Q: What does SevenNet-0+D3(BJ) (machine-learned potential) give for Hf3S4Se2 in P-3m1 (+1% biaxial strain in the (0001) plane)?
A: The volume is 22.5 A^3/atom.

Q: What does GGA-PBEsol give for hexagonal Na3Cl2Br in P-6m2 ((0001) in-plane biaxial strain of -1.5%)?
A: The volume is 23.0 A^3/atom.

Q: What does GFN1-xTB (tight binding) give for wurtzite BeSe in P63mc?
A: The volume is 17.0 A^3/atom.

Q: What does GFN1-xTB (tight binding) give for alpha-Ti in P63/mmc (+1% biaxial strain in the (0001) plane)?
A: The volume is 18.4 A^3/atom.
As measured, unstrained Ti (P63/mmc) has a volume of 17.64 Å³/atom (diffraction).